Calculated properties

Formula & Space group & System & lab value & Method & Remark & Atomic volume [Å3/atom] \\
\hline
orthorhombic FeTe2Zn & Pmmm & - & - & MACE-MPA-0 (machine-learned potential) & doubtful & 22.7 \\
tetragonal C2NNbTi2 & I4mm & -4.5% uniaxial strain along [100] & - & PBEsol & - & 9.9 \\
tetragonal AgO6ScTi2 & I-42m & - & - & PBEsol & - & 10.7 \\
orthorhombic Mo2NbS8W & Pmm2 & -3% biaxial strain in the (010) plane & - & PBE+D3(BJ) & - & 16.7 \\
PtHg2 & P4/mmm & +3% uniaxial strain along [110] & unstrained PtHg2 (P4/mmm): volume 21.33 Å³/atom (diffraction) & r2SCAN & - & 22.7 \\
tetragonal CFeSnTi2 & P4/mmm & - & - & MACE-MPA-0 (machine-learned potential) & not the ground state & 13.6 \\
orthorhombic BaH2 & - & - & volume 18.54 Å³/atom (diffraction) & SevenNet-0 (machine-learned potential) & - & 18.8 \\
WMoN2 & P-3m1 & - & - & PBE & - & 10.2 \\
tetragonal CoTa2 & I4/mcm & - & volume 15.49 Å³/atom (diffraction) & EAM (force field) & - & 15.7 \\
monoclinic Cd3Se4Zn & Pm & +0.8% uniaxial strain along [100] & - & PET-OMAD-S (machine-learned potential) & - & 26.7 \\
orthorhombic PdSn4 & Ccce & - & volume 23.55 Å³/atom (diffraction) & PBE & - & 25.0 \\
hexagonal Bi3Y5 & P63/mcm & - & Bi3Y5 (Pnma): volume 28.87 Å³/atom (diffraction) & PBEsol & - & 27.9 \\
Cu2AuAl & Fm-3m & at 5 GPa & - & EAM (force field) & - & 13.5 \\
tetragonal O4Pb3Zn & P4mm & -0.5% uniaxial strain along [100] & - & PET-OMAD-S+D3(BJ) (machine-learned potential) & - & 16.8 \\
hexagonal Br3CsV & P63/mmc & +3% biaxial strain in the (0001) plane & unstrained Br3CsV (P63/mmc): volume 31.36 Å³/atom (diffraction) & PET-OMat-S+D3(BJ) (machine-learned potential) & - & 33.1 \\
hexagonal As4Sn3 & P63/m & - & - & PET-OMAD-S (machine-learned potential) & - & 31.3 \\
rhombohedral Si3Sn & R3m & - & - & PET-OMAD-S (machine-learned potential) & - & 23.3 \\
tetragonal MoSe12W3 & P4 & at 2 GPa & - & GFN1-xTB (tight binding) & - & 24.9 \\
cubic C7Ge & P-43m & - & - & PBEsol & - & 7.1 \\
cubic BaO3Ru & - & -1% uniaxial strain along [111] & unstrained BaO3Ru (R-3m): volume 13.78 Å³/atom (diffraction) & SevenNet-0 (machine-learned potential) & - & 13.4 \\
WMoN3F3 & Cm & +1.2% biaxial strain in the (100) plane & - & PET-OMat-S (machine-learned potential) & - & 16.4 \\
CsCl-type MgPd & Pm-3m & +2% uniaxial strain along [001] & unstrained MgPd (Pm-3m): volume 15.78 Å³/atom (diffraction) & LAK & - & 16.4 \\
cubic CdLi2Sn & Fm-3m & - & - & PET-MAD-S 1.6 (machine-learned potential) & - & 18.4 \\
orthorhombic HfN4Ti2Zr & Pmmm & -0.8% biaxial strain in the (010) plane & - & PBEsol & - & 10.5 \\